Calculated properties

1. LiSbSi<sub>2</sub>O<sub>6</sub> (C2/c, monoclinic): HSE06 calculated electronic band gap 4.88 eV
2. Cu<sub>2</sub>ScSi<sub>2</sub> (I4/mmm, tetragonal): r2SCAN V/N 14.5 Å3/atom
3. TlCu2S2 (I4/mmm): r2SCAN+rVV10 calculated density 7.00 g/cm³, energy above the convex hull of competing phases -16 meV/atom, cohesive energy E<sub>c</sub> 3.69 eV/atom, density of states at the Fermi energy 0.50 per eV per atom
4. Nd<sub>2</sub>O<sub>3</sub> (P-3m1, trigonal): r2SCAN V/N 15.5 Å3/atom; vs experiment: Nd2O3 (P321): volume = 15.35 Å³/atom (diffraction)
5. SrMnSbF (P4/nmm): r2SCAN formation energy per atom -2.06 eV/atom
6. ordered GaI<sub>0.5</sub>Br<sub>0.5</sub> (Amm2, orthorhombic): G0W0@r2SCAN (with r2SCAN's spin-orbit coupling added) minimum vertical band gap from one-shot GW with spin-orbit coupling 2.28 eV, calculated ΔE<sub>g</sub> (direct minus fundamental, SOC-corrected G0W0) 0.12 eV
7. OsBa<sub>2</sub>H<sub>6</sub> (Fm-3m, cubic): r2SCAN+D3 net magnetization 0.00 μ_B/atom
8. MoAlScO<sub>6</sub> (P312, trigonal): r2SCAN+U rigidity modulus 92 GPa, tensile modulus 237 GPa